Computed values

Compound & Space group & Case & Method & Computed E$_{g}$ [eV] & expt. \\
\hline
(10$\bar{1}$0) hexagonal CaLiAs surface & P$\bar{6}$2m, #189 & 12.4-Å-thick slab & GGA-PBE & 0.8 & - \\
α-quartz SiO2 & P3221 & - & rSCAN & 6.4 & band gap 9.0 eV (quartz, approximate) \\
AgCuNiSn & F-43m & - & DFT-LDA & 0.0 & - \\
rhombohedral LuInAl$_{2}$O$_{6}$ & R3, #146 & - & HSE06@PBE & 4.8 & - \\
monoclinic CoNi$_{6}$ & C2/m, #12 & - & vdW-DF & 0.0 & - \\
InB2Al3P6 & Cm & - & PBE+D3(BJ) & 0.4 & - \\
(001) tetragonal PaC$_{2}$ surface & I4/mmm, #139 & 15.2-Å-thick slab & DFT-LDA & 0.0 & - \\
(11$\bar{2}$0) trigonal CdMnTe$_{2}$ surface & P$\bar{3}$m1, #164 & 6.2-Å-thick slab & GGA-PBEsol & 0.0 & bulk CdMnTe2 (alloy, F-43m): band gap 2.1 eV (293 K, optical absorption edge) \\
(010) orthorhombic PtPdGeSi surface & Pmc2$_{1}$, #26 & 6.2-Å-thick slab & r²SCAN & 0.0 & - \\
tetragonal WO3 & P4/ncc & (100) surface, 13.4 Å film & HSE & 2.1 & bulk WO3 (P21/c): band gap 2.7 eV \\
(100) Ruddlesden–Popper LiLaTiO$_{4}$ surface & - & 5.6-Å-thick slab & HSE06+D3(BJ)-ATM & 3.3 & - \\
orthorhombic ordered Ba$_{0.5}$Sr$_{0.5}$TiO$_{3}$ & Amm2, #38 & - & r²SCAN0 & 4.4 & Ba0.5Sr0.5TiO3 (alloy, Pm-3m): optical gap 3.96 eV (film) \\
(010) orthorhombic AgInS$_{2}$ surface & - & 4.1-Å-thick slab & HSE06@PBE & 3.0 & bulk AgInS2 (Pna21): band gap 1.98 eV (300 K, polarized electroreflectance) \\
(110) orthorhombic LaSO surface & Cmce, #64 & 5.4-Å-thick slab & HSE06@PBE & 3.2 & LaSO (Cmce): optical gap 2.56 eV (the onset of absorption within the sulphur pairs, at an unstated temperature, by diffuse reflectance, on a powder) \\
AlBN$_{2}$ & - & atomically thin sheet & RPBE & 4.1 & - \\
rhombohedral Al$_{2}$O$_{3}$ & R$\bar{3}$, #148 & - & HSE06@PBE & 7.7 & Al2O3 (phase not stated): band gap 8.8 eV (approximate) \\